DFT results

La$_3$ScO$_6$ (R3, #146) | PET-OMAD-S+D3(BJ) (machine-learned potential) | mean atomic volume: 16.9 Å3/atom
RuSbAs (Pmn2$_1$, #31) | DFT-PBE | maximum distance from As to its first-shell neighbors: 2.719 angstrom
WMoS4, sheet, +3% uniaxial strain in its plane, at right angles to a shortest lattice vector, other dimensions held | DFT-PBEsol | lowest optical phonon frequency at Γ (imaginary shown as negative): 137.2 cm⁻¹
AgCrO2 (C2/m), +1.5% biaxial strain in the (010) plane | PBE+U | highest spin moment of any atom: 2.813 Bohr magnetons
Pb$_4$CrV$_3$O$_{13}$ (R3m, #160) | PBE+U | enthalpy of formation: -2.04 eV/atom
TiBiAl$_2$O$_6$ (R32, #155) | SCAN | calculated energy band gap: 0.00 eV
Na2S (P63/mmc) | PBE+D4 | mean atomic volume: 20.0 Å3/atom [observed: Na2S (Fm-3m): volume = 23.39 Å³/atom (diffraction)]
Mg$_2$AsI (R3m, #160) | PBE+D3(BJ) | lowest optical phonon frequency at Γ (imaginary shown as negative): 40.35 cm⁻¹
TiWC$_2$ (Pmm2, #25) | DFT-PBEsol | shear sound speed (polycrystalline): 3.686 km/s | elastic Debye temperature θ$_D$: 560.7 K
ReWS$_2$Se$_2$, ultrathin sheet, fixed NbWS$_2$Se$_2$ cell | DFT-PBEsol | net magnetization: 0.03 μB/atom
Zn$_2$PBr, ultrathin sheet, uniaxial strain ε$_{xx}$ = +0.75%, x ∥ shortest lattice vector | revPBE+SOC (remark: doubtful) | ionization potential (IP): 4.11 eV
K$_3$VO$_4$ (tripotassium orthovanadate) (I-42m, #121), pressurized to 4 GPa | DFT-PBE | lattice parameter along the a axis: 5.500 angstrom | unit cell dimension c: 10.05 angstrom | density ρ: 2.538 g/cm³ | mean nearest-neighbour (NN) spacing: 2.043 angstrom | ⟨d⟩ from the K site to its 4 NNs: 2.572 angstrom [observed: K3VO4 (I-42m) at ambient pressure: a = 5.93, c = 8.11 Å (diffraction)]
ordered Ga$_{0.4}$Al$_{0.6}$As (I-4m2, #119), +0.8% isotropic strain within the (001) plane | DFT-PBE | calculated minimum direct energy gap: 0.891 eV
MoNi3Ge2Si2 (Pm) | MACE-MPA-0 (machine-learned potential) | lowest optical phonon frequency at Γ (imaginary shown as negative): 105.6 cm⁻¹
Cr3C2N (P-62m) | LDA (VWN) (remark: doubtful) | electronic DOS in a window of about ±0.2 eV centered on the Fermi energy: 0.402 states/eV per atom
hexagonal close-packed columbium | PET-MAD-S 1.6 (machine-learned potential) | lowest optical phonon frequency at Γ (imaginary shown as negative): -73.01 cm⁻¹
ordered Sc$_{0.5}$Ga$_{0.5}$N (P4/mmm, #123) | DFT (LDA) | enthalpy of formation: -1.29 eV/atom
ZrSiC$_2$ (R3m, #160), +3.6% biaxial strain parallel to (0001), zero out-of-plane strain | DFT-PBEsol (remark: doubtful) | mean high-frequency relative permittivity: 13.85 | polarization-averaged long-wavelength refractive index: 3.721
2H-gallium monophosphide | DFT-PBE (remark: doubtful: it includes the strain energy of another functional's geometry) | ΔE relative to the ZB phase: 11.30 meV per atom
hexagonal GeSb4Te7 (P-3m1), +2% biaxial strain in the (0001) plane | rVV10 | mean atomic volume: 33.7 Å3/atom
ordered W$_{0.5}$Mo$_{0.5}$Sb (P-6m2, #187), +1.6% isotropic strain within the (10-10) plane | DFT-r2SCAN | electronic DOS in a window of about ±0.2 eV centered on the Fermi energy: 0.448 states/eV per atom | mean Fermi velocity ⟨v$_F$⟩: 5.705 10⁵ m/s
Ba3ZrTi2O9 (P4mm), at 10 GPa | PBE0 | calculated minimum direct energy gap: 4.125 eV
H$_2$TaNbO$_6$ (R3, #146) | DFT-PBE | calculated energy band gap: 2.43 eV
AuAgPd2In2 (P-6m2) | PET-OMat-S (machine-learned potential) | G$_H$: 13.05 GPa | Hill-averaged Young's modulus: 37.55 GPa | elastic stiffness c11: 145.4 GPa | elastic stiffness c12: 132.3 GPa | elastic stiffness c13: 52.54 GPa | elastic stiffness c33: 163.1 GPa
IrCo$_2$ (P3m1, #156), -3% biaxial strain parallel to (0001), zero out-of-plane strain | PET-OMat-S (machine-learned potential) | E$_{strained}$ − E$_{unstrained}$: 36.04 meV per atom | direction-averaged in-plane stress σ$_{ip}$ (positive for tension): -17.17 GPa
TiVCN (P3m1) | TPSS | electronic DOS in a window of about ±0.2 eV centered on the Fermi energy: 0.773 states/eV per atom | mean Fermi velocity ⟨v$_F$⟩: 2.192 10⁵ m/s | spin polarization near E$_F$: 14.49 % | highest spin moment of any atom: 0.354 Bohr magnetons
Mn$_3$CuN (manganese copper nitride) (P-4m2, #115) | DFT-PBEsol (remark: doubtful: it includes the strain energy of another functional's geometry) | enthalpy of formation: -0.20 eV/atom
LiCaAlAs₂ (Pmmm, no. 47) | DFT-PBE | mean atomic volume: 26.9 Å3/atom
ScGa$_2$AlO$_6$ (R3, #146), +1% uniaxial deformation along [11-20] | DFT (LDA) | calculated minimum direct energy gap: 3.733 eV
LiScCr$_2$O$_4$ (Pmmm, #47) | DFT-PBE | net magnetization: 0.00 μB/atom
PtNi3SiGe3 (Pm) | DFT-PBEsol | enthalpy of formation: -0.46 eV/atom
In$_2$AlP$_2$As (P3m1, #156) | DFT-PBE | elastic stiffness c13: 32.98 GPa | elastic stiffness c33: 122.3 GPa | elastic stiffness c44: 28.16 GPa | Poisson's ratio ν$_H$ in the Hill approximation: 0.275 | empirically estimated Vickers hardness: 4.912 GPa | longitudinal acoustic velocity (polycrystalline average): 4.948 km/s